DFT results

compound; symmetry; case; functional; remark; volume [Å³/atom]; measured
Mg4HfGe3O12; P-1; -; DFT (PBEsol); -; 9.8; -
ScRuCo₂C; P4/mmm; +1% (001) biaxial strain; DFT (PBEsol); -; 11.7; -
MgCa2F6; P-31m; +1.5% uniaxial strain along [0001]; DFT (r2SCAN); -; 13.5; -
AlB3P4; Cm; +0.8% biaxial strain in the (010) plane; GFN1-xTB (tight binding); -; 14.4; -
BeAu2I3Br; Cm; -; SevenNet-l3i5 (machine-learned potential); -; 37.4; -
Ta₃Ru; Fm3̄m; -; DFT (r2SCAN); -; 16.7; -
CaPbHf2O6; Imm2; -; MS-B86bl; -; 13.5; -
Cd₄MnSe₂Te₃; Imm2; -; BEEF-vdW; not the ground state; 33.6; -
LiNbO₃; P1̄; -; DFT (PBEsol); -; 12.2; LiNbO3 (R3c): volume = 10.62 Å³/atom (diffraction)
Ga₅PAs₄; Imm2; -; HISS+SOC; -; 21.9; -
Y₇ScO₄; C2; -; hybrid DFT (HSE06); -; 19.6; -
Ge₅Si; I4̄m2; +0.8% (001) biaxial strain; PET-MAD-S 1.6 (machine-learned potential); -; 22.6; -
WCo; Pmma; -; r²SCAN+rVV10; -; 12.7; -
K₂PdPt₂Te₄; Fmmm; -; hybrid DFT (HSE06); -; 32.0; -
SnSiSe₃; P2₁/c; -; rVV10; -; 28.1; -
IrRh5Ni3; P31m; -; DFT (PBEsol); -; 12.7; -
NaO4Cl; I-42m; -; OFR2; -; 12.8; NaO4Cl (Cmcm): volume = 13.58 Å³/atom (diffraction)
Ca₂Co₄B₄ON; Cmmm; -; DFT (PBEsol); -; 10.1; -
Pb₂GeSn; R3̄m; -; DFT (r2SCAN); -; 35.3; -
BeHg2ZnTe4; R3m; -; hybrid DFT (HSE06); -; 30.4; -
FrInSe2; R-3m; -; HISS; -; 30.7; -
In₂SnI₄; C2/m; P = 2 GPa; MS-B86bl; -; 37.2; -
Mg₃Pd₂CuGa₃; P6̄2m; -; DFT (PBEsol); -; 15.8; -
TiW₃; P2/m; -; optB88-vdW; -; 16.0; -
RuPt₃; Pmmm; -; DFT (r2SCAN); -; 14.9; -
CsAu₂PSe₄; I222; P = 1.5 GPa; PET-OMat-S (machine-learned potential); -; 30.0; -
Pb₂CdSnTe₄; P4mm; -0.8% (110) biaxial strain; DFT (PBEsol); -; 30.8; -
Sn₂Sb₂Te₅; Cm; -; DFT (LDA); -; 32.0; -
SnSe₂; P2₁; -; DFT (PBEsol); -; 31.3; SnSe2 (P-3m1): volume = 25.74 Å³/atom (diffraction)
anorpiment (As₂S₃); -; -; PET-OMat-S+D3(BJ) (machine-learned potential); -; 23.6; volume = 24.42 Å³/atom (diffraction)
ZrN₂O₆F₂; P3̄m1; -; SevenNet-0+D3(BJ) (machine-learned potential); -; 12.3; -
CaIn₂PbBr₆; R3; [0001] axis strained uniaxially by +3%; DFT (PBEsol); -; 35.9; -